Calculated properties

SnSi7 (space group P3m1) by DFT (LDA) → volume 21.2 Å³/atom
RbYS2 (space group #166), (0001)-plane biaxial strain: -0.8% by mBJ → computed smallest direct gap 3.882 eV
antifluorite Li2O, 6 GPa by DFT-PBEsol → volume 7.5 Å³/atom [experiment: Li2O (Fm-3m) at ambient pressure: volume 8.18 Å³/atom (diffraction)]
InAlSb2 (space group #156) by PET-OMAD-S (machine-learned potential) → shear modulus (Hill average) 22.27 GPa, Young's modulus (Hill average) 57.56 GPa, elastic constant C11 76.09 GPa, elastic constant C12 33.51 GPa, elastic constant C13 26.46 GPa, elastic constant C33 90.56 GPa
ZrWC2 (space group #187) by r²SCAN+rVV10 → volume 11.3 Å³/atom
Mo3Al (space group #71) by PET-OMat-S (machine-learned potential) → volume 15.5 Å³/atom
antifluorite Rb2Se (space group #225) by HSE06@PBE → computed smallest direct gap 3.065 eV
Li3As (space group #225) by revPBE+D3(BJ)+SOC → volume 12.4 Å³/atom [experiment: Li3As (P63/mmc): volume 16.27 Å³/atom (diffraction)]
dolomite CaMgC2O6 (space group R-3) by DFT (LDA) → volume 10.2 Å³/atom [experiment: volume 10.67 Å³/atom (297 K, diffraction)]
gamma2′-AuCd by DFT-PBEsol → volume 18.2 Å³/atom [experiment: volume 18.27 Å³/atom (diffraction)]
Ag, (001)-plane biaxial strain: -3% by PET-OMat-S (machine-learned potential) → energy relative to the unstrained cell 7.334 meV/atom, mean in-plane stress, positive in tension -2.363 GPa
TiRu3 (space group I4/mmm), on the lattice of TiAl3 by DFT-PBEsol → resistivity times mean free path, ρλ (in the basal plane) 7.149 10⁻¹⁶ Ω m², resistivity times mean free path, ρλ (along c) 6.581 10⁻¹⁶ Ω m²
fluorite-type CoSi2, +0.75% uniaxial deformation along [001] by PBE+rVV10L → volume 12.8 Å³/atom [experiment: unstrained CoSi2 (Fm-3m): volume 12.87 Å³/atom (diffraction)]
CuAl3 (space group I4/mmm) by PET-OMAD-S (machine-learned potential) → shear modulus (Hill average) 27.35 GPa, Young's modulus (Hill average) 74.47 GPa, elastic constant C11 130.1 GPa, elastic constant C12 77.71 GPa, elastic constant C13 59.33 GPa, elastic constant C33 151.7 GPa
Sr3SnTe4 (space group Pm-3m) by DFT-PBEsol → transverse speed of sound in a polycrystal 1.990 km/s, elastic Debye temperature 201.2 K
B2NAs (space group P-4m2), at 6 GPa by DFT-PBEsol (remark: without LO-TO splitting) → highest zone-center phonon 856 cm-1
YLi2B2C (space group #139) by PET-OMat-S (machine-learned potential) → formation energy -0.21 eV/atom
akimotoite (MgSiO3) (space group #148), 12 GPa by DFT-PBEsol → electron effective mass 0.41 m_e
WCu2Pt (space group #123) by DFT-r2SCAN → volume 13.8 Å³/atom
PtTe (space group #194) by CHGNet 0.3.0 (machine-learned potential) → volume 22.3 Å³/atom [experiment: volume 19.93 Å³/atom (diffraction)]
Ti2CIn MAX phase by PET-OMat-S (machine-learned potential) → volume 15.2 Å³/atom
Ca3NSb (space group #221), +0.8% uniaxial deformation along [001] by RPBE → hole mass (harmonic mean over directions) 0.177 m_e, energy relative to the unstrained cell 0.517 meV/atom, uniaxial stress, positive in tension 0.843 GPa
Pd2Si (space group #225) by MACE-MPA-0 (machine-learned potential) → shear modulus (Hill average) 44.41 GPa, Young's modulus (Hill average) 120.3 GPa, Poisson's ratio (Hill average) 0.354, longitudinal speed of sound in a polycrystal 4.810 km/s, transverse speed of sound in a polycrystal 2.287 km/s, elastic Debye temperature 305.8 K [experiment: Pd2Si (P-62m): Debye temperature 337 K (calorimetric, low-temperature specific heat)]
silver subfluoride (Ag2F) (space group #164), +2% uniaxial deformation along [1-100] by DFT-PBEsol → volume 14.5 Å³/atom [experiment: unstrained Ag2F (P-3m1): volume 14.56 Å³/atom (diffraction)]
L11 PtCu (space group #166), 10 GPa by EAM (force field) → volume 12.2 Å³/atom
SnSi5 (space group #119) by DFT-PBEsol → elastic Debye temperature 466.7 K
Li2RhGa (space group F-43m) by PET-OMAD-S (machine-learned potential) → bulk modulus 89 GPa
B2 RuAl, under uniaxial strain of +1.6% in the [110] direction, other dimensions fixed by DFT-PBEsol → electron-phonon coupling constant λ 0.379, electrons' mean free path at 300 K 8.368 nm
B3N2P (space group #119), using the B3N2As cell parameters by DFT-PBEsol → computed band gap 1.30 eV
Zn2SeTe (space group #115), (001)-plane biaxial strain: -1.2% by Stillinger-Weber (force field) → volume 25.4 Å³/atom
TiCuAl (space group #107) by EAM (force field) (remark: doubtful: it relaxed to a cell whose proportions differ from the given one's by over 8%) → volume 15.6 Å³/atom
NaCl-type CaS, (001)-plane biaxial strain: +1.6% by HSE06@PBE → computed band gap 3.55 eV [experiment: unstrained CaS (Fm-3m): band gap 4.4 eV]